Computed values

Calculations on ScInF6 (P2/c) with r2SCAN yield a theoretical least direct gap of 6.43 eV.

Calculations on the (001) surface of Tl2Cu2GeS4 (Ibam) with HSE06, with the vacuum from r2SCAN+rVV10 yield an ionisation energy by HSE06 of 4.22 eV and an electron affinity by HSE06 at the most stable face of 2.84 eV.

Calculations on LaVO4 (P2_1/c) with r2SCAN yield a theoretical least direct gap of 4.03 eV.

Calculations on ZrIr2 (I-42d) (non-spin-polarized) with r2SCAN yield an energy of formation of -0.8 eV per atom.

Calculations on TlHgCl3 (Pnma) with HSE06 yield a theoretical least direct gap of 3.45 eV. As measured, it has a band gap of 2.74 eV (single crystal, 292 K, optical absorption edge).

Calculations on Re10Ga11Si9 (P4) with r2SCAN yield a volume of 14 Å³ per atom.

With r2SCAN+rVV10, we obtain for NbMo4B2As (I4/mcm) a volume of 13 Å³ per atom.

With r2SCAN, we obtain for CsAu (Fm-3m) a net moment of 0.0 μB per atom.